Calculated properties

- ZrW2O8 (#164): PET-OMat-S+D3(BJ) (machine-learned potential) cell volume per atom 17.2 Å³ per atom [measured: ZrW2O8 (P213): volume 17.44 Å³/atom (diffraction)]